Computed values

[SCAN] PdSb (space group F-43m): density of states within about 0.2 eV of the Fermi energy = 0.707 states/eV per atom
[DFT-LDA] MnP-type NiSi, under uniaxial strain of +2.4% in the [001] direction, other dimensions fixed: density of states within about 0.2 eV of the Fermi energy = 0.275 states/eV per atom, E(ε) − E(0) = 4.984 meV/atom, σ (uniaxial, tension positive) = 5.720 GPa
[PBE+rVV10L] TiGaSb (space group Fdd2): density of states within about 0.2 eV of the Fermi energy = 0.386 states/eV per atom
[WC] Fe3Co2Ni (space group Cmmm): density of states within about 0.2 eV of the Fermi energy = 0.964 states/eV per atom, spin polarization near the Fermi level = -69.68 %, largest on-site spin moment = 2.822 Bohr magnetons
[r²SCAN] infinite-layer CaFeO2 (space group P4/mmm): density of states within about 0.2 eV of the Fermi energy = 0.278 states/eV per atom, mean Fermi speed = 3.777 10⁵ m/s, spin polarization near the Fermi level = -64.26 %, largest on-site spin moment = 3.391 Bohr magnetons
[r²SCAN] Co2Ni2SiGe3 (space group Pm), -2% uniaxial strain along [010]: density of states within about 0.2 eV of the Fermi energy = 0.353 states/eV per atom
[DFT-LDA] Cd4As2Se (space group P-6m2): density of states within about 0.2 eV of the Fermi energy = 0.084 states/eV per atom
[GGA-PBEsol] MnCo3 (space group Pm-3m) (remark: doubtful): density of states within about 0.2 eV of the Fermi energy = 1.886 states/eV per atom, mean Fermi speed = 2.230 10⁵ m/s
[r²SCAN] Cd2AsF (space group R-3m), at 10 GPa: density of states within about 0.2 eV of the Fermi energy = 0.019 states/eV per atom
[LDA (VWN)] Si2CGe (space group P-4m2), -1% equibiaxial strain in (001): density of states within about 0.2 eV of the Fermi energy = 0.228 states/eV per atom
[GGA-PBE] Pb2TiNbO6 (space group P4/mmm): density of states within about 0.2 eV of the Fermi energy = 0.240 states/eV per atom
[r²SCAN] VSiC2 (space group P6_3mc), at p = 5 GPa: density of states within about 0.2 eV of the Fermi energy = 0.470 states/eV per atom
[GGA-PBE] ordered NiGe0.5Si0.5 (space group Pmm2), +2.4% uniaxial strain parallel to [001]: density of states within about 0.2 eV of the Fermi energy = 0.316 states/eV per atom, mean Fermi speed = 5.965 10⁵ m/s
[DFT-LDA] WNbC (space group R3m): density of states within about 0.2 eV of the Fermi energy = 0.597 states/eV per atom, mean Fermi speed = 5.038 10⁵ m/s
[revTPSS] alpha-Ti (space group P6_3/mmc), (0001) plane strained biaxially by +2.4%, remaining dimensions unchanged: density of states within about 0.2 eV of the Fermi energy = 1.052 states/eV per atom, E(ε) − E(0) = 13.40 meV/atom, average in-plane stress (tensile positive) = 6.127 GPa
[GGA-PBEsol] MgZrHg6 (space group P-6m2): density of states within about 0.2 eV of the Fermi energy = 0.514 states/eV per atom
[WC] FeNi (space group P4/mmm), cell parameters taken from FePt: density of states within about 0.2 eV of the Fermi energy = 0.866 states/eV per atom, spin polarization near the Fermi level = -56.15 %, largest on-site spin moment = 2.866 Bohr magnetons [measured: unstrained Fe0.5Ni0.5 (alloy, Fm-3m): ordered moment 2.6 μB (for Fe, neutron diffraction and magnetometry)]
[r²SCAN] PtCuAl4 (space group Cmmm), at p = 12 GPa: density of states within about 0.2 eV of the Fermi energy = 0.303 states/eV per atom
[r²SCAN] InAgB2C2 (space group P-3m1): density of states within about 0.2 eV of the Fermi energy = 0.176 states/eV per atom
[optB88-vdW] Ba2TiNbO6 (space group P4/mmm), +2% equibiaxial strain in (001): density of states within about 0.2 eV of the Fermi energy = 0.234 states/eV per atom, E(ε) − E(0) = 10.55 meV/atom, average in-plane stress (tensile positive) = 6.390 GPa
[GGA-PBE] Ni3Fe (space group R-3m): density of states within about 0.2 eV of the Fermi energy = 1.167 states/eV per atom, mean Fermi speed = 2.798 10⁵ m/s, spin polarization near the Fermi level = -68.67 %, largest on-site spin moment = 2.509 Bohr magnetons [measured: Ni3Fe (Pm-3m): ordered moment 2.97 μB (for Fe, neutron diffraction)]
[LAK] A15 Nb3Sn (remark: doubtful: the average over energy may be far from the value at the Fermi level itself, and can even change the other way): density of states within about 0.2 eV of the Fermi energy = 1.346 states/eV per atom
[GGA-PBE] AuPdNi2 (space group I-4m2): density of states within about 0.2 eV of the Fermi energy = 1.515 states/eV per atom, mean Fermi speed = 2.283 10⁵ m/s, spin polarization near the Fermi level = -76.17 %, largest on-site spin moment = 0.652 Bohr magnetons
[PBE+D3(BJ)] SbGaNP (space group Pm), +0.75% uniaxial strain parallel to [001]: density of states within about 0.2 eV of the Fermi energy = 0.109 states/eV per atom
[GGA-PBEsol] ZrGa2-type TiAl2, -3.6% equibiaxial strain in (001): density of states within about 0.2 eV of the Fermi energy = 0.405 states/eV per atom, E(ε) − E(0) = 31.08 meV/atom, average in-plane stress (tensile positive) = -9.361 GPa
[TPSS] TiTaSiGe (space group Pmmm), +1% equibiaxial strain in (001): density of states within about 0.2 eV of the Fermi energy = 0.472 states/eV per atom
[PBE+SOC] SrScB4C4 (space group P4/m), -2% uniaxial strain along [110]: density of states within about 0.2 eV of the Fermi energy = 0.115 states/eV per atom
[GGA-PBE] MgLiSn (space group F-43m), under uniaxial strain of +3% in the [111] direction, other dimensions fixed: density of states within about 0.2 eV of the Fermi energy = 0.442 states/eV per atom, mean Fermi speed = 8.195 10⁵ m/s
[GGA-PBE] AuAlO2 (space group P3m1) (remark: doubtful): density of states within about 0.2 eV of the Fermi energy = 0.425 states/eV per atom
[GGA-PBE] ZnTiCo6C2 (space group P4/mmm) (remark: doubtful): density of states within about 0.2 eV of the Fermi energy = 0.398 states/eV per atom
[GGA-PBEsol] L12 TiPt3 (space group Pm-3m), +2.4% biaxial strain in the (001) plane, other dimensions held: density of states within about 0.2 eV of the Fermi energy = 0.446 states/eV per atom, mean Fermi speed = 2.488 10⁵ m/s, E(ε) − E(0) = 28.66 meV/atom, average in-plane stress (tensile positive) = 12.39 GPa
[GGA-PBEsol] ordered W0.5Mo0.5Co3 (space group P-6m2), at p = 10 GPa: density of states within about 0.2 eV of the Fermi energy = 0.837 states/eV per atom, spin polarization near the Fermi level = -0.96 %, largest on-site spin moment = 0.240 Bohr magnetons